Calculated properties

PW91 predicts that Sn2LaTaO6 (R-3) has a calculated smallest direct gap of 2.434 eV.
PBE+D3(BJ) gives VW3S8 (Imm2) a calculated band gap of 0.00 eV.
DFT-PBEsol predicts that 4H-ZnS (P63mc) (under biaxial strain of -1.5% in the (0001) plane) (remark: without LO-TO splitting) has a maximum zone-center phonon frequency (no LO-TO splitting) of 345 cm-1. As measured, unstrained ZnS (F-43m) has a highest zone-centre phonon of 277.5 cm⁻¹ (16 K, Raman scattering).
DFT-PBEsol predicts that ordered Sc0.5In0.5N (R-3m) (under biaxial strain of +1% in the (10-10) plane) has a volume per atom of 12.2 A^3/atom.
GFN1-xTB (tight binding) gives B4N3P (P-6m2) (remark: doubtful: it relaxed to a cell whose proportions differ from the given one's by over 8%; without LO-TO splitting) a maximum zone-center phonon frequency (no LO-TO splitting) of 1801 cm-1.
DFT-PBE predicts that AgCuO4 (Amm2) has a volume per atom of 10.9 A^3/atom.
DFT (LDA) predicts that ordered Mg0.2Cd0.8Te (Imm2) (remark: doubtful: it includes the strain energy of another functional's geometry) has a formation energy per atom of -0.44 eV per atom.
DFT-r2SCAN predicts that MgZnO2 (R3m) (+2.4% biaxial strain in the (0001) plane, other dimensions held) (remark: doubtful) has a reciprocal of the direction-averaged inverse hole effective mass of 0.781 mₑ.
HSE06@PBE gives willemite-II Si3N4 (I-43d) (at 1.5 GPa) a calculated band gap of 5.51 eV. Experiment gives Si3N4 (amorphous) at ambient pressure a band gap of 5.0 eV (298 K).
DFT-PBE gives wurtzite AlSb (under biaxial strain of +2.4% in the (0001) plane) a lowest optical-branch frequency at the BZ center (negative for an imaginary mode) of 49.80 cm-1.
DFT-PBE gives CsRbSnCl6 (F-43m) a formation energy per atom of -1.53 eV per atom.
DFT-r2SCAN gives VNbCSi (R3m) a formation energy per atom of -0.43 eV per atom.